Calculated properties

Formula  Symmetry  System  Method  Remark  Result  experiment
Sn2As2Se5  P-3m1  +4.5% shear strain between [1-100] and [0001]  DFT (LDA)  doubtful: the gap is so narrow that the bands may be crossed or inverted  computed band gap 0.10 eV  -
Pb2PtO2F2  I4/mmm  -  SevenNet-l3i5 (machine-learned potential)  without LO-TO splitting  top optical phonon 554 cm-1  -
lanthanum iron silicide (LaFeSi)  P4/nmm  -3% biaxial strain in the (100) plane  DFT-r2SCAN  -  density of states within about 0.2 eV of the Fermi level 0.878 states/eV per atom; energy relative to the unstrained cell 14.40 meV/atom; mean in-plane stress, positive in tension -4.092 GPa  -
tetradymite-type Sb2SeTe2  -  +3.6% shear strain between [1-100] and [0001]  rev-vdW-DF2  -  computed band gap 0.00 eV  unstrained Sb2SeTe2 (R-3m): band gap = 0.34 eV (296 K, optical transmission)
InGa3Al2As2Sb4  P1  +2% uniaxial strain along [010], other dimensions held  HSE12  -  computed band gap 1.05 eV  -
Mo7Rh6 intermetallic  R-3m  -  MACE-MPA-0 (machine-learned potential)  -  energy of formation 0.05 eV/atom  -
Ba2PbWO6  C2/m  -  DFT-HSE06  doubtful  hole mass (harmonic mean over directions) 0.429 m_e  -
Ni4Ru3Al  Pmmm  -  WC  -  density of states within about 0.2 eV of the Fermi level 1.187 states/eV per atom  -